Computed values

Sc [Fm-3m]; r2SCAN; volume per atom 25 A^3/atom; vs measured: volume = 23.41 Å³/atom (diffraction)
SnSi [P1]; MACE-MPA-0 (machine-learned potential) (remark: doubtful); volume per atom 25 A^3/atom
ordered Hf0.8Zr0.2S2 [C2/m]; PBE+D3(BJ); volume per atom 22 A^3/atom
ordered AlAs0.75Sb0.25 [Pmm2]; r2SCAN; volume per atom 24 A^3/atom
ordered InP0.5As0.5 [P-4m2]; PBEsol; volume per atom 27 A^3/atom
zinc-blende Si0.5Ge0.5; CHGNet 0.3.0 (machine-learned potential); volume per atom 22 A^3/atom
β-Sn [I41/amd]; PET-MAD-S 1.6 (machine-learned potential); volume per atom 28 A^3/atom; vs measured: volume = 27.06 Å³/atom (298 K, diffraction)
ordered AlAs0.5Sb0.5 [R3m]; PBE; volume per atom 27 A^3/atom
Li3N [P6/mmm]; r2SCAN+D3(BJ); volume per atom 11 A^3/atom; vs measured: volume = 11.36 Å³/atom (diffraction)
ordered Mg0.25Zn0.75S0.5Se0.5 [P3m1]; MACE-MPA-0 (machine-learned potential); volume per atom 23 A^3/atom
SnF2 [P4_12_12]; PBE; volume per atom 20 A^3/atom; vs measured: SnF2 (P212121): volume = 18.11 Å³/atom (diffraction)
La4Pt4BiSb3 [P-43m]; MACE-MPA-0+D3(BJ) (machine-learned potential); volume per atom 26 A^3/atom
ZrSeTe [P3m1]; LDA; volume per atom 26 A^3/atom
MgSn2ZnO4 [Cmmm]; WC; volume per atom 14 A^3/atom
PtAu [P4/mmm]; PBEsol; volume per atom 16 A^3/atom
ordered Sn0.5Si0.5O2 [I4_1md]; rigid-ion Morse (force field); volume per atom 10 A^3/atom